First-principles data

When Li4SnO4 (lithium tin oxide) (space group C2/m) is calculated with r²SCAN, the calculated least direct gap is 3.60 eV.
We ran HSE06 on K2Be3SiAs4 (space group Cm) and found that its calculated least direct gap is 0.62 eV.
When BiTeI (space group P3m1) is calculated with HSE06, the calculated least direct gap is 1.76 eV. As measured, BiTeI (P-3m1) has a band gap of 0.38 eV.
We ran r²SCAN on KTcAuH9 (potassium technetium gold hydride) (space group Imm2) and found that its calculated least direct gap is 3.48 eV.
When Sr2CaWO6 (space group C2/m) is calculated with HSE06, the calculated least direct gap is 4.58 eV. Experimentally, Sr2CaWO6 (P21/c) has an optical gap of 3.6 eV (at room temperature, from the onset of optical absorption).
We ran HSE06 on LuHf2TaO8 (space group I-42m) and found that its calculated least direct gap is 6.10 eV.
We ran HSE06 on KTl2AsCl6 (space group C2/m) and found that its calculated least direct gap is 3.59 eV.
When Li2TiTeO6 (space group R3) is calculated with HSE06, the calculated least direct gap is 4.49 eV. Experimentally, Li2TiTeO6 (Pnn2) has a band gap of 3.67 eV.